Computed values

CdS2O7 (space group P-1) | r²SCAN | bulk modulus K: 21 GPa
magnesiochromite (Cr2MgO4) | r²SCAN | bulk modulus K: 188 GPa; vs experimental value: bulk modulus 182.5 GPa (normal spinel, literature compression study)